Compound, Symmetry, Case, Theory, Remark, Result, experiment
Ni4FeRu3, R-3m, -, GGA-PBE, -, formation energy 0.14 eV per atom, -
YRu2Si2 (100), I4/mmm, 8.3 Å thick film, r²SCAN, -, work function 4.44 eV, -
SrAgCoAs2, P4/nmm, -, GGA-PBE, -, lattice constant a 4.367 Å; lattice constant c 10.21 Å; density 6.894 g/cm³; mean distance to the nearest neighbour 2.626 Å; shortest distance between two atoms 2.352 Å, -
InGaSeTe, -, sheet, GGA-PBEsol, doubtful, electron affinity 4.49 eV, -
ordered AlP0.75As0.25, Amm2, -, HSE, -, calculated widest gap near the Fermi level 2.047 eV; calculated gap between filled and empty levels 2.047 eV, -
ordered ThSi0.5Ge0.5, -, "(010) film, approximately 12 Å thick, indexed in the ordered unit cell, with Sc on the outermost Th sites", GGA-PBEsol, -, density of states within about 0.2 eV of the Fermi level 0.934 states/eV per atom, -
CsRb3Br2I2, I4mm, -, GGA-PBEsol, -, static dielectric constant 8.5, -
cubic tantalum carbide (001), -, 4.5 Å thick film, GGA-PBEsol, -, work function 3.53 eV, "work function = 4.3 eV ((001) face, experiment quoted from Aizawa)"
TaW2ZrSe6S2, Pm, -, PBE+D3(BJ), -, volume 20.6 Å³ per atom, -
cubic BaCl2, Fm-3m, "(111) surface, 4.2 Å film", HSE06@PBE, -, electron affinity 1.67 eV, -
L12 AgPt3, -, -, r²SCAN, doubtful: it includes the strain energy of another functional's geometry, energy of mixing from Ag and Pt in the Fm-3m structure 2.186 meV/atom, -
HfSn3S8, P-3m1, -, HSE06@PBE, -, calculated smallest direct gap 1.587 eV, -